Simulation summary

Formula & Space group & Case & expt. & Method & Result \\
\hline
ThP2 & P4/nmm, tetragonal & (111) surface plane & - & r2SCAN+rVV10 & vacuum work function 3.9 eV \\
Pb2BiF7 & Cm, monoclinic & - & - & GGA-PBEsol & ρ_calc 8.11 g/cm3 \\
orthorhombic SrHfO3 & Pnma, orthorhombic & - & SrHfO3 (Pnma): band gap 6.1 eV (film, spectroscopic ellipsometry) & G0W0@r2SCAN & G0W0-corrected r2SCAN minimum direct band gap 6.56 eV; energy difference between the lowest direct and fundamental quasiparticle gaps (G₀W₀, r²SCAN starting point) 0.04 eV \\
Si(O)(O)–Si dimer bearing HO on the left and CCH on the right (−1% applied strain) & - & - & - & VASP (PBE, initial state) & Si 2p CLS (left atom) 1.46 eV; right-atom Si 2p BE shift 0.10 eV \\